## BaCa$_{5}$Ga$_{2}$O$_{2}$ (space group #139)
DFT (r2SCAN) results
remark: doubtful: the cell and its end members may not have kept one structure
mixing energy relative to Ca$_{3}$GaO and Ba$_{3}$GaO in the Pm$\bar{3}$m structure: 35.84 meV atom⁻¹

## HfZr$_{2}$Zn$_{3}$ (space group #123)
DFT (r2SCAN) results
remark: doubtful
e-ph resistivity at 300 K (I ∥ ab): 27.83 μΩ cm
ρ$_{c}$ (phonon-limited, 300 K): 31.19 μΩ cm
λ: 0.088
electronic MFP λ$_{e}$ (T = 300 K): 20.29 nm

## Mg$_{5}$PdIn (space group #123)
PET-OMat-S (machine-learned potential) results
Voigt–Reuss–Hill shear modulus: 22.14 GPa
Hill Young's modulus E$_{H}$: 57.75 GPa
C$_{11}$: 80.06 GPa
C$_{12}$: 27.91 GPa
C$_{13}$: 40.92 GPa
C$_{33}$: 62.27 GPa

## AlPO$_{2}$S$_{2}$ (space group #1)
WC results
direction-averaged hole mass m$_{h}$ (harmonic mean): 1.155 m_0

## BaRhAl$_{6}$ (space group #123)
DFT (PBEsol) results
intrinsic resistivity at 300 K: 15.3 μΩ cm

## CuC$_{4}$N$_{2}$H$_{4}$Cl$_{2}$ (space group #12), at 6 gigapascals
rVV10 results
lowest optical phonon frequency at Γ (imaginary shown as negative): 115.3 cm-1

## YAuGe (space group #186)
DFT (LDA) results
atomic volume: 19.8 A^3/atom
experiment: volume 20.52 Å³/atom (diffraction)

## RbKCaH4 (space group I4mm), +3.6% shear strain between [001] and [100]
DFT (r2SCAN) results
lowest optical phonon frequency at Γ (imaginary shown as negative): 66.83 cm-1
average electronic part of the relative permittivity: 2.763
static refractive index n(0) averaged over directions: 1.662

## Ga$_{2}$NAs (space group #115)
SevenNet-l3i5+D3(BJ) (machine-learned potential) results
remark: doubtful: it relaxed to a cell whose proportions differ from the given one's by over 8%
lowest optical phonon frequency at Γ (imaginary shown as negative): 60.57 cm-1

## Cd3STe2 (space group Imm2)
Stillinger-Weber (force field) results
atomic volume: 30.7 A^3/atom

## WMoRu$_{5}$Ag (space group #38)
SevenNet-0 (machine-learned potential) results
formation enthalpy: 0.13 eV/atom

## MoWGe$_{2}$Si$_{2}$ (space group #65)
DFT (r2SCAN) results
intrinsic resistivity at 300 K: 16.0 μΩ cm

## Mo$_{2}$B$_{3}$ (space group #44)
MS0 results
calculated bandgap energy: 0.00 eV

## Ba$_{6}$Bi$_{2}$SbBr$_{3}$ (space group #12)
DFT (PBEsol) results
remark: doubtful
effective mass of electrons: 0.37 m_0

## BaSnTe$_{2}$ (space group #123)
DFT (LDA) results
atomic volume: 36.1 A^3/atom

## K2NiF4-type Ca$_{2}$SiO$_{4}$ (space group #139), +3% shear deformation between [001] and [100]
DFT (r2SCAN) results
lowest optical phonon frequency at Γ (imaginary shown as negative): 201.4 cm-1